Calculated properties

Crystal	Symmetry	Case	measured	Theory	Calculated minimum direct band gap [eV]
Sb2SeTe2	R3m	-	Sb2SeTe2 (alloy, R-3m): band gap 0.38 eV (4.2 K, infrared transmission)	r²SCAN+rVV10	0.349
Ag2Ga2S5Zn	Cm	-1.5% equibiaxial strain in (001)	-	r²SCANh	1.681